Simulation summary

1. Zr3TiCo4Ge4 [Pm], +2.4% uniaxial strain along [100]: MACE-MPA-0 (machine-learned potential) V/N 15.4 Å3/atom
2. ordered Sr0.5Ca0.5Pt2Sb2 [P4mm, tetragonal], +3% biaxial strain in the (001) plane: r²SCAN out-of-plane strain normal to (001) -3.784 %
3. CaIn5O8 [F-43m], at 15 GPa: r²SCAN V/N 13.1 Å3/atom
4. NO2SrTa [Ima2, orthorhombic], -4.5% biaxial strain in the (001) plane, other dimensions held: vdW-DF2 calculated band gap Eg 1.08 eV [expt.: unstrained NO2SrTa (alloy, I4/mcm): band gap 2.16 eV (diffuse reflectance)]
5. ordered CdS0.75Se0.25 [Pmc2_1, orthorhombic]: PET-OMat-S (machine-learned potential) V/N 27.1 Å3/atom
6. C16H10ZnN4O2 [P-1, triclinic], +1.2% uniaxial strain along [100]: r²SCAN+D3(BJ) (remark: doubtful: the cell isn't fully relaxed) V/N 9.8 Å3/atom
7. GaMgNi6 [P4/mmm, tetragonal]: MACE-MPA-0 (machine-learned potential) ΔEf -0.18 eV/atom
8. RbNaPb2Sb2 [P3m1]: PBEsol bulk modulus K 21 GPa
9. Ba3Ge2Pb2Zn2 [Cm, monoclinic]: PBEsol ΔEf -0.47 eV/atom
10. Mg5Sc [Cm, monoclinic], at 1 GPa: MACE-MPA-0 (machine-learned potential) V/N 22.6 Å3/atom
11. AuCsHgS2 [Cmme, orthorhombic]: MACE-MPA-0 (machine-learned potential) V/N 32.1 Å3/atom
12. ordered In0.5Al0.5P [P-4m2, tetragonal]: PBEsol V/N 22.7 Å3/atom
13. O9Pb3Ti2Zr [Cm, monoclinic]: LDA calculated band gap Eg 2.11 eV
14. Chevrel-phase Mo3S4, -1.5% uniaxial strain along [1-100]: CHGNet 0.3.0 (machine-learned potential) V/N 19.9 Å3/atom [expt.: unstrained Mo3S4 (R-3): volume 18.99 Å³/atom (diffraction)]
15. NiSbO2 [C2221], spins alternating (100) planes: LDA net magnetic moment μ 0.00 μB/atom
16. AgSbTe2 [Amm2, orthorhombic]: WC density of states N(E) averaged over approximately EF ± 0.2 eV 0.414 states/eV per atom, mean Fermi speed 6.545 10⁵ m/s, Hill-averaged shear modulus GH 19.34 GPa, E_Hill 52.84 GPa, VRH Poisson's ratio 0.366, longitudinal sound velocity vl (polycrystalline) 3.499 km/s [expt.: AgSbTe2 (alloy, Fm-3m): longitudinal speed of sound 2.758 km/s (97% dense, ultrasonic pulse-echo)]
17. Ir2Np [Fd-3m, cubic]: HSE06 density of states N(E) averaged over approximately EF ± 0.2 eV 0.664 states/eV per atom, spin polarization near the Fermi level 46.94 %, largest local magnetic moment (spin contribution) 3.752 μB [expt.: ordered moment 0.6 μB (cubic Laves phase (MgCu2 type), for Np, neutron diffraction or Mössbauer)]
18. AlN [Fm-3m], -1% uniaxial strain along [110]: r²SCAN reciprocal of the direction-averaged inverse hole effective mass 0.590 m₀, energy relative to the unstrained structure 1.636 meV/atom, stress along the uniaxial loading direction (positive for tension) -6.130 GPa
19. Ti2TaSe2Te4 [P3m1]: rVV10 density of states N(E) averaged over approximately EF ± 0.2 eV 0.808 states/eV per atom
20. Co2Mn8PdPt [C2/m, monoclinic], on the lattice of Co2PdPtNi8: HSE06 density of states N(E) averaged over approximately EF ± 0.4 eV 0.392 states/eV per atom, spin polarization near the Fermi level -45.03 %, largest local magnetic moment (spin contribution) 3.870 μB
21. AsIn [P6_3/mmc, hexagonal]: PBEsol bulk modulus K 71 GPa [expt.: AsIn (zincblende, F-43m): bulk modulus 57.9 GPa]
22. C4H8N2O3 [P2_1, monoclinic], at 1 GPa: SCAN electron effective mass 2.67 m₀
23. BiBr6KMg [P312, trigonal], at 3 GPa: r²SCAN electron effective mass 0.73 m₀
24. Ge5SnTa3 [C2, monoclinic]: SOGGA11 density of states N(E) averaged over approximately EF ± 0.2 eV 0.368 states/eV per atom
25. CoMgMnPt [F-43m, cubic]: LDA ΔEf -0.13 eV/atom
26. S2Se2SnZr [P3m1, trigonal], +1.2% biaxial strain in the (0001) plane: GLLB-SC calculated lowest direct bandgap 2.099 eV
27. AgIn4Ni3 [Im-3m, cubic], +2.25% shear strain between [001] and [110]: LDA density of states N(E) averaged over approximately EF ± 0.2 eV 0.390 states/eV per atom
28. Al3NbRu4 [I4/mmm, tetragonal]: r²SCAN-L (remark: doubtful: it includes the strain energy of another functional's geometry) ΔEf -0.68 eV/atom
29. ordered ZrIrGa0.5Al0.5 [P-6m2, hexagonal]: HSE06 calculated band gap Eg 0.00 eV
30. Sr2Rh2GeSi [P4mm], -3% biaxial strain in the (001) plane: r²SCAN density of states N(E) averaged over approximately EF ± 0.2 eV 0.480 states/eV per atom, mean biaxial stress (tension positive) -4.641 GPa
31. Ag2Ni7 [P-62m, hexagonal]: MACE-MPA-0 (machine-learned potential) Hill-averaged shear modulus GH 16.42 GPa, E_Hill 47.29 GPa, second-order elastic constant C11 159.2 GPa, second-order elastic constant C12 153.7 GPa, second-order elastic constant C13 70.19 GPa, second-order elastic constant C33 281.3 GPa
32. 2H-Se2W: HSE06 calculated lowest direct bandgap 1.930 eV [expt.: smallest direct gap 1.71 eV (2H, 77 K, A exciton transition energy, exciton binding not added)]